Computed values

Task: estimate the r2SCAN+rVV10 result for intermetallic Fe2PtPdNi2 in P4/mmm.
Answer: magnetization M 1.37 μ_B/atom

Task: estimate the rVV10 result for a 2D slab of Sn3VSSe7 in Cm (1-layer slab).
Answer: magnetization M 0.05 μ_B/atom

Task: estimate the PBEsol result for intermetallic BaAg(010) in Pnma (7.3 Å slab).
Answer: work function 2.63 eV

Q: What does optB88-vdW give for the neutral Sb vacancy (VSb) (site 2 of 2) in Ba8Sb5Te in I-4 (28-site supercell, all Δμ = 0 relative to the elemental phases) (remark: doubtful: it includes the strain energy of another functional's geometry)?
A: The E_form is 1.94 eV.

Q: What does r2SCAN+rVV10 give for the neutral Ni vacancy (VNi) in intermetallic LiZrNiIn in F-43m (calculated in a cell of 32 atoms)?
A: The theoretical largest Eg near the Fermi energy is 0.424 eV and the theoretical energy separation between the highest filled and lowest empty states is 0.424 eV.

Q: What does PBEsol give for intermetallic RuRh2NiAl4(110) in P4mm (8.4 Å slab)?
A: The surface energy per unit area is 2.17 J/m2.

Q: What does HSE12s give for intermetallic LaRhGa6 in P4/mmm?
A: The density of states within about 0.4 eV of the Fermi energy is 0.260 states/eV per atom.

Q: What does r2SCAN+SOC give for intermetallic NbPt3Al2 in P4/mmm?
A: The mean atomic volume is 14.9 Å^3/atom.

Q: What does r2SCAN give for ordered W0.25Mo0.75(110) in Fm-3m (8.9 Å slab)?
A: The surface energy per unit area is 3.19 J/m2.

Task: estimate the LDA result for intermetallic MnReAl in I4mm.
Answer: density of states within about 0.4 eV of the Fermi energy 0.582 states/eV per atom

Task: estimate the PBEsol result for the hafnium zirconium titanium arsenide Hf3ZrTi4As4 in Amm2.
Answer: density of states within about 0.4 eV of the Fermi energy 0.560 states/eV per atom, Voigt–Reuss–Hill shear modulus 75.67 GPa, Young's modulus E in the Hill approximation 194.9 GPa, highest Gamma-point phonon wavenumber of the calculated cell 360.6 cm⁻¹, formation energy referenced to the I4/mmm phases of ZrTiAs and HfTiAs 0.375 meV atom⁻¹ and Poisson's ratio (Voigt–Reuss–Hill average) 0.288

Task: estimate the PBEsol result for the rubidium magnesium zinc selenide Rb2MgZn2Se4 in C2/m (remark: without LO-TO splitting).
Answer: top zone-centre optical mode 272 cm⁻¹

Q: What does HSE06 give for VPd in P4/nmm (remark: doubtful)?
A: The ⟨vF⟩ is 2.887 10⁵ m/s.

Task: estimate the PET-MAD-S 1.6 (machine-learned potential) result for the scandium palladium germanide Sc2Pd2Ge3 in Cmcm.
Answer: wavenumber of the lowest-lying optical phonon at the Brillouin zone centre (negative if imaginary) 37.16 cm⁻¹

Q: What does PBEsol give for SnGeSi2O8 in P1?
A: The electron effective mass m* is 0.63 mₑ.

Q: What does MACE-MPA-0 (machine-learned potential) give for ordered AlP0.4Sb0.6(100) in Imm2 (6.2 Å slab)?
A: The surface energy per unit area is 0.53 J/m2.

Task: estimate the r2SCAN result for the (100) facet of samarium nickel germanide SmNi2Ge2 in I4/mmm (4.1 Å slab) (remark: doubtful: it includes the strain energy of another functional's geometry).
Answer: surface energy per unit area 1.30 J/m2

Q: What does HISS give for the (100) surface of MgZn3O4 in I4/mmm (8.5 Å film)?
A: The ionization potential (IP) is 6.09 eV.

Q: What does HSE06 give for an Al dopant on a Zn site (AlZn) (site 1 of 2) in Zn3CdSe2Te2 in Amm2 (16.7% Al substitution)?
A: The theoretical largest Eg near the Fermi energy is 1.114 eV and the theoretical energy separation between the highest filled and lowest empty states is 0.000 eV.

Task: estimate the PET-OMAD-S (machine-learned potential) result for a Ga dopant on a Ge site (GaGe) in A15 Cr3Ge (1 out of 8).
Answer: ΔE_sub 0.33 eV

Q: What does HSE06 give for Cu substituting for Rh (next to 1 P) in Rh2Ni2AsP in P4mm (1 in 8)?
A: The ΔE_sub is 2.23 eV.

Q: What does AFQMC give for the strontium gold phosphide Sr2AuP in R3m?
A: The atomisation energy per atom is 3.533 eV per atom.

Q: What does r2SCAN+D3(BJ) give for a P dopant on a S site (PS) (4-fold site) in hexagonal cupric sulfide (16.7% P substitution)?
A: The density of states within about 0.4 eV of the Fermi energy is 0.324 states/eV per atom.

Q: What does optB88-vdW give for CrB-type YGe?
A: The density of states within about 0.2 eV of the Fermi energy is 0.507 states/eV per atom and the ⟨vF⟩ is 4.633 10⁵ m/s.

Task: estimate the r2SCAN result for the (100) surface of HgZn2SSe2 in I-4m2 (6.0 Å film).
Answer: ionization potential (IP) 5.61 eV

In experiments on Ag3AsO4 (P-43n), the band gap is 1.6 eV (powder).
Q: What does LAK give for Ag3AsO4 (silver orthoarsenate) in P-43n?
A: The theoretical VBM–CBM gap is 0.27 eV.

As measured, BaTiS3 (quasi-1D hexagonal, P63cm) has a band gap of 0.28 eV (optical absorption).
Q: What does r2SCAN give for BaTiS3 (barium titanium trisulfide) in P4mm?
A: The theoretical VBM–CBM gap is 0.00 eV.

Task: estimate the r2SCAN result for a Ta dopant on a Cu site (TaCu) in 3R-copper(I) aluminate (25% Ta substitution).
Answer: net magnetic moment of the simulation cell (spin only) 1.969 Bohr magnetons

Q: What does r2SCAN+SOC give for LaAu2AgAl2 in P-3m1 (remark: doubtful: it includes the strain energy of another functional's geometry)?
A: The E_form is -0.65 eV per atom.

Task: estimate the r2SCAN result for a neutral O vacancy (site 1 of 3) in NaBiHf2O6 in Imm2 (30-atom cell).
Answer: maximum host-atom displacement 0.373 Å

Task: estimate the mTASK result for a neutral Mo-on-Pd antisite (MoPd) (next to 2 Mg, 2 Mo and 8 Pd) in intermetallic MgMoPd6 in P4/mmm (calculated in a cell of 32 atoms).
Answer: density of states within about 0.4 eV of the Fermi energy 0.529 states/eV per atom

Q: What does PBEsol give for intermetallic Ta2MoZnGa in Pmc21?
A: The E_form is -0.10 eV per atom.